Calculated properties

C8H5ClN4 (space group P-1) was studied in HSE06+D3(BJ), where its theoretical energy band gap equals 3.87 eV.
Within DFT-LDA, Na3Sr3Sb2Bi (space group P-62m) is found to have a cell volume per atom of 30.1 A^3/atom.
Within HSE, TaCr2 (space group Fd-3m) is found to have a theoretical energy band gap of 0.00 eV.
Co3Ga (space group Cmcm) (spins ferromagnetic) was studied in DFT-LDA, where its DOS near EF (about ±0.2 eV) equals 1.040 states/eV per atom, its spin polarisation in the vicinity of the Fermi level equals -35.37 % and its largest atomic spin magnetic moment equals 1.408 μB.
CsRb3Na2Li2Te4 (space group Fmm2) was studied in r²SCAN, where its electron band mass equals 0.25 mₑ.
Within MACE-MPA-0 (machine-learned potential), SrHOCl (space group P63mc) (biaxially strained by +0.75% in the (11-20) plane) is found to have an E(ε) − E(0) of 0.403 meV per atom and an average in-plane stress (tensile positive) of 0.440 GPa.
Within WC, BaLaAgS3 (space group Cmcm) is found to have a cell volume per atom of 25.4 A^3/atom.
Within GGA-PBEsol, TiNi2Ga (space group P4/mmm) is found to have a lowest zone-centre optic mode frequency (negative when imaginary) of 146.9 cm-1.
Within SG4, Pb4Sn3S6Se (space group Cm) (uniaxially strained by -2% along [010]) is found to have an E(ε) − E(0) of 1.906 meV per atom and a uniaxial stress σ (positive in tension) of -1.187 GPa.
Within optB88-vdW, InSc4N5 (space group I4/m) (biaxially strained by -1.5% in the (001) plane) is found to have a mh* (harmonic average over directions) of 0.459 mₑ.
Within mBJ, Rb3TcO4 (space group I-42m) (remark: doubtful) is found to have a mh* (harmonic average over directions) of 8.236 mₑ.
Within r2SCAN+D3(BJ), C14H8Se2 (space group P21/c) (biaxially strained by +2% in the (100) plane) is found to have a distance from selenium to the furthest atom in its first coordination sphere of 1.887 angstrom.
C4H5BrClN3 (space group P-1) was studied in rev-vdW-DF2, where its cell volume per atom equals 11.9 A^3/atom. In the lab, it shows a volume of 11.97 Å³/atom (158 K, diffraction).
Within TASK, Hf4PdPtNi2Si4 (space group Pm) is found to have a mh* (harmonic average over directions) of 0.542 mₑ.
Within GGA-PBEsol, MnAu9Cu2 (space group P4/mmm) (15 GPa) is found to have a net magnetic moment μ of 0.36 μ_B/atom.
Ca5Au2 (space group C2/c) was studied in r²SCAN, where its cell volume per atom equals 31.8 A^3/atom. Experiment gives it a volume of 31.50 Å³/atom (diffraction).